DFT results

PET-OMat-S (machine-learned potential) run on MgSiAsP in I212121 finished: lowest optical phonon at the zone centre (negative if imaginary) = 93.74 cm⁻¹
DFT-HSE06 run on Al2Ru2Ge in P-3m1, keeping the Co2Al2Ge lattice finished: calculated band gap = 0.00 eV
DFT (LDA) run on wurtzite beryllium monoxide in P6_3mc, (11-20) in-plane biaxial strain of -1.5% finished: calculated band gap = 7.92 eV; vs experiment: unstrained BeO (wurtzite, P63mc): band gap 10.6 eV
DFT-PBEsol run on HgZn4S5 in I-4, +1.6% biaxial strain in the (001) plane, other dimensions held (remark: doubtful) finished: static permittivity = 11.3
DFT-HSE06 run on Ti5W in P4/mmm finished: calculated band gap = 0.00 eV
PET-OMAD-S (machine-learned potential) run on V4MoC4 in I4/m finished: volume = 9.8 Å³/atom
TM run on SrCaAg2P2 in P-3m1 finished: volume = 21.4 Å³/atom
DFT-r2SCAN run on nickel monogermanide in P4/nmm finished: energy of formation = -0.14 eV/atom
AM05 run on ZrInAgSe3 in P2_1/m finished: hole mass (harmonic mean over directions) = 0.393 m_e
HSE03 run on Mg6AgSn in P4/mmm, on the lattice of Mg6InSn finished: density of states within about 0.2 eV of the Fermi level = 0.390 states/eV per atom
DFT-PBEsol run on ordered Cd0.25Zn0.75O in R3m, (11-20) in-plane biaxial strain of -2.4% finished: lowest optical phonon at the zone centre (negative if imaginary) = 33.94 cm⁻¹
r2SCAN+SOC run on Cd2SnZn2Te5 in Imm2 finished: volume = 34.3 Å³/atom
DFT-r2SCAN run on In2Sc2YN5 in R-3m, (0001) in-plane biaxial strain of -2.25% finished: lowest optical phonon at the zone centre (negative if imaginary) = 85.70 cm⁻¹, mean lattice thermal conductivity at 300 K = 13.61 W/(m K), lattice thermal conductivity across the c axis at 300 K = 16.17 W/(m K), lattice thermal conductivity along the c axis at 300 K = 8.480 W/(m K), mean lattice thermal conductivity at 300 K with a single isotope of each element = 13.62 W/(m K)
PET-OMAD-S (machine-learned potential) run on Bi4O4TeSe in Cmmm finished: transverse speed of sound in a polycrystal = 1.750 km/s, elastic Debye temperature = 218.8 K
rev-vdW-DF2 run on TiHfC in Fmmm finished: density of states within about 0.2 eV of the Fermi level = 0.498 states/eV per atom
DFT-HSE06 run on ditungsten nitride in P6_3/mmc, +4.5% biaxial (10-10) strain at constant perpendicular cell length finished: lowest optical phonon at the zone centre (negative if imaginary) = 48.06 cm⁻¹
DFT-r2SCAN run on barium diazenide in C2/c, keeping the RaN2 lattice finished: lowest optical phonon at the zone centre (negative if imaginary) = 70.84 cm⁻¹
MS-B86bl run on GaIr2Mg in Fm-3m finished: density of states within about 0.2 eV of the Fermi level = 0.289 states/eV per atom, mean Fermi velocity = 8.909 10⁵ m/s
DFT (LDA) run on ScSbO4 in P21/c finished: hole mass (harmonic mean over directions) = 1.765 m_e
PET-MAD-S 1.6 (machine-learned potential) run on CdAsP in I2_12_12_1 finished: volume = 24.1 Å³/atom
DFT-HSE06 run on Ga2AlPAs2 in I-4m2 finished: calculated smallest direct gap = 2.208 eV
DFT-PBEsol run on lithium aluminum disulfide in P3m1 finished: volume = 17.0 Å³/atom
GFN1-xTB (tight binding) run on Al7P2As3Sb2 in R3m finished: volume = 22.5 Å³/atom
PET-OMAD-S (machine-learned potential) run on silver(I) phosphate in P-3m1, uniaxial strain ∥ [11-20]: +0.5% (remark: without LO-TO splitting) finished: top optical phonon = 967 cm-1